First-principles data

Nb2AsP (Cm) / GGA-PBEsol / electronic density of states near the Fermi level (within about 0.4 eV) 0.268 states/eV per atom
MgGeO2 (P3m1) / vdW-DF-C09 (remark: doubtful: it includes the strain energy of another functional's geometry) / formation energy per atom -1.78 eV atom⁻¹
Sr2ZrSnO6 (P4/mcc) / MACE-MPA-0 (machine-learned potential) / volume per atom 14.1 Å³/atom
KO3Br (R3m) / GGA-PBEsol / calculated band gap 3.51 eV
wurtzite MgSe (P63mc) / PW91 / calculated lowest direct bandgap 2.589 eV; vs lab value: MgSe (zincblende, F-43m): band gap = 4.0 eV
HfZrO4 (P21/c) / GGA-PBEsol / relative energy E_rel (reference: R-3m structure) 6.41 meV atom⁻¹
Nb3Ta2TiN6 (P3m1) / PET-MAD-S 1.6 (machine-learned potential) / formation energy per atom -1.45 eV atom⁻¹
NaLiTe2 (P63/mmc) / GGA-PBEsol / formation energy per atom -0.65 eV atom⁻¹
ZnMg3S4 (P-6m2) / HSE06@PBE / calculated lowest direct bandgap 2.666 eV
Ga2Pt2Y (I4/mmm), -1.5% biaxial strain in the (110) plane / PET-OMAD-S (machine-learned potential) / E_strained − E_unstrained 5.322 meV atom⁻¹ / direction-averaged in-plane stress σip (positive for tension) -3.082 GPa
Al3InP2As2 (Pmm2), +0.8% uniaxial strain along [100] / r2SCAN meta-GGA / unit cell dimension a 4.037 Å / cell length b 4.017 Å / cell parameter along the c axis 11.33 Å / mass per unit volume 3.684 g/cm³ / mean nearest-neighbour (NN) spacing 2.431 Å / minimum first-shell coordination distance d_min of As 2.444 Å
Sb2Te3, 2D slab / HSE06@PBE (remark: doubtful) / calculated lowest direct bandgap 1.294 eV
PtCu2Al3 (Fmm2), at 1.5 GPa / r2SCAN meta-GGA / unit cell dimension a 4.632 Å / cell length b 8.340 Å / cell parameter along the c axis 8.634 Å / mass per unit volume 8.029 g/cm³ / mean nearest-neighbour (NN) spacing 2.434 Å / minimum first-shell coordination distance d_min of Al 2.436 Å
GaCuBr4 (C2/m), +1% uniaxial strain along [010] / PBE+D3(BJ) / calculated band gap 0.33 eV
ZnCd2MgTe4 (I-4), +1% biaxial strain in the (001) plane / GGA-PBE / volume per atom 34.2 Å³/atom
NiSmP (P63/mmc) / GGA-PBE / formation energy per atom -1.20 eV atom⁻¹
MoW2S4Se2 (P3m1) / PBE+D3(BJ) / unit cell dimension a 3.198 Å / cell parameter along the c axis 18.41 Å / mass per unit volume 7.636 g/cm³ / mean nearest-neighbour (NN) spacing 2.435 Å / minimum first-shell coordination distance d_min of Se 2.527 Å / largest Se–ligand distance in the first coordination shell 2.529 Å
CoCl2, sheet / PBE+U / calculated band gap 2.62 eV
Li3VO4 (Pmn21), +1.6% uniaxial strain along [010], other dimensions held / r2SCANh / calculated lowest direct bandgap 5.213 eV; vs lab value: unstrained Li3VO4 (Pmn21): optical gap = 3.87 eV (single crystal, UV-visible transmission edge)
SnHfO4 (R-3m) / r2SCAN meta-GGA / direction-averaged hole mass mh (harmonic mean) 1.097 m_0
BiSb3Zr4O14 (R-3m) / GGA-PBE / electron effective mass m* 0.56 m_0
Sn8AuPd (C222), -2% biaxial strain in the (001) plane / GGA-PBE / unit cell dimension a 6.446 Å / cell length b 11.46 Å / cell parameter along the c axis 6.718 Å / mass per unit volume 8.385 g/cm³ / mean nearest-neighbour (NN) spacing 2.825 Å / minimum first-shell coordination distance d_min of Sn 2.816 Å
PtS2, 2D slab, +1% biaxial strain in its plane / GGA-PBEsol / direction-averaged hole mass mh (harmonic mean) 0.747 m_0 / E_strained − E_unstrained 2.180 meV atom⁻¹ / average in-plane stress (tensile positive) 1.101 N/m
CdBa (Pm-3m) / RPBE (remark: without LO-TO splitting) / top zone-centre optical mode 73 cm^-1